| Compound | Space group | Case | Functional | Remark | Result | experiment |
|---|---|---|---|---|---|---|
| manganese titanium oxide (MnTi$_{2}$O$_{4}$) | Cmcm | - | r2SCAN+U | - | net spin moment 0.00 μB/atom | - |
| copper chromium oxide (Cu$_{2}$CrO$_{5}$) | I4$_{1}$/a | - | r2SCAN | - | max. AM spin splitting 0.28 eV; mean altermagnetic band splitting 0.071 eV; stabilization energy of the best altermagnetic state over the best non-altermagnetic state 10.4 meV per magnetic atom | - |
| Ni$_{4}$Cu$_{2}$GaAl intermetallic | Pmm2 | - | r2SCAN | - | enthalpy of formation -0.31 eV atom⁻¹ | - |
| beta-dinickel diphosphate | - | - | r2SCAN+U | - | mass density 4.18 g cm⁻³ | density 4.1698 g/cm³ (β, single crystal, 853 K, X-ray density, high-temperature Weissenberg X-ray) |
| lead cerium chloride (PbCeCl$_{6}$) | P$\bar{3}$1c | - | HSE06 | - | calculated E$_{g}$ (direct) 2.16 eV | - |
| thallium lead cadmium telluride (Tl$_{2}$PbCdTe$_{4}$) | I$\bar{4}$2m | - | HSEsol | - | volume per atom 32.0 Å^3/atom | - |
| Zn(OH)F | R3m | - | r2SCAN+rVV10 | - | enthalpy of formation -1.82 eV atom⁻¹ | - |
| LiBaInSb2 | P3m1 | no spin | r2SCAN | - | enthalpy of formation -0.81 eV atom⁻¹ | - |
| thallium radium bromide (TlRa$_{2}$Br$_{5}$) | I4/mcm | - | r2SCAN+rVV10 | - | enthalpy of formation -2.05 eV atom⁻¹ | - |
| calcium copper cobalt oxide (CaCu$_{3}$Co$_{4}$O$_{12}$) | Im$\bar{3}$ | - | r2SCAN+U | - | maximum local magnetic moment 0.06 μ_B; magnetization 0.03 T; absolute spin polarisation at the Fermi level 32 %; FM stabilisation energy against the most favourable competing order 12 meV per magnetic atom | - |
| CuIn$_{8}$Sn intermetallic | P4/mmm | - | r2SCAN | - | mass density 7.40 g cm⁻³; atomization energy per atom 2.59 eV atom⁻¹; density of states at the Fermi level 0.39 per eV per atom | - |
| indium iridium sulfide (InIr$_{3}$S$_{6}$) | R3 | - | r2SCAN | - | compression modulus 143 GPa | - |
| Sr$_{2}$CoO$_{3}$F | P$\bar{1}$ | - | r2SCAN | - | mass density 5.22 g cm⁻³; energy above the convex hull of competing phases 20 meV/atom; atomization energy per atom 5.22 eV atom⁻¹ | - |
| rhenium iron boride (ReFe$_{3}$B$_{2}$) | P6/mmm | - | PBE | - | net spin moment 0.00 μB/atom | - |
| K$_{2}$HgGeSe$_{4}$ | I$\bar{4}$2m | - | HSE06 | - | calculated E$_{g}$ (direct) 2.43 eV | - |
| potassium hexaiodotechnetate (K$_{2}$TcI$_{6}$) | P2$_{1}$/c | - | r2SCAN+rVV10 | - | mass density 4.53 g cm⁻³; energy above the convex hull of competing phases -29 meV/atom; atomization energy per atom 2.81 eV atom⁻¹ | - |
| SrZn2P2 | P-3m1 | - | HSEsol | - | calculated E$_{gap}$ 1.38 eV | optical gap 1.7 eV (an indirect gap, at an unstated temperature, from a diffuse-reflectance Tauc plot, on a powder) |
| Cs2AgGaF6 | Fm-3m | - | HSE06 | - | calculated E$_{gap}$ 4.86 eV | - |
| UO3 | Pm-3m | - | the learned potential PET-OMATPES, at its own relaxed structure and not DFT's | - | volume after relaxation with a machine learning potential 17.69 Å^3/atom; formation energy from a machine learning potential at its own optimized geometries -3.259 eV atom⁻¹; ML-potential decomposition energy (negative if stable, all structures relaxed with the same potential) -79 meV/atom | volume 17.82 Å³/atom (diffraction), formation enthalpy -1213.7 kJ/mol (δ, powder, 298.15 K, solution calorimetry) |
| lithium palladium lead germanide (Li$_{4}$Pd$_{2}$PbGe) | I$\bar{4}$2d | - | r2SCAN | - | mass density 7.07 g cm⁻³; energy above the convex hull of competing phases -3 meV/atom; atomization energy per atom 3.16 eV atom⁻¹; density of states at the Fermi level 0.32 per eV per atom | - |
| cesium thallium fluoride (Cs$_{3}$TlF$_{6}$) | Fm$\bar{3}$m | - | PBEsol | - | enthalpy of formation -2.42 eV atom⁻¹ | - |
| iron aluminum chromium oxide (Fe$_{3}$Al$_{3}$Cr$_{2}$O$_{12}$) | R$\bar{3}$ | - | r2SCAN+U | - | volume per atom 9.4 Å^3/atom | - |
| potassium cobalt sulfide (KCo$_{4}$S$_{4}$) | I4/mmm | - | r2SCAN | the magnetic order is undecided | maximum local magnetic moment 2.14 μ_B; magnetization 0.00 T; absolute spin polarisation at the Fermi level 0.0 %; FM stabilisation energy against the most favourable competing order -3 meV per magnetic atom | - |
| (ClO2)IrF6 | Pmmn | - | r2SCAN+rVV10 | - | enthalpy of formation -1.14 eV atom⁻¹ | - |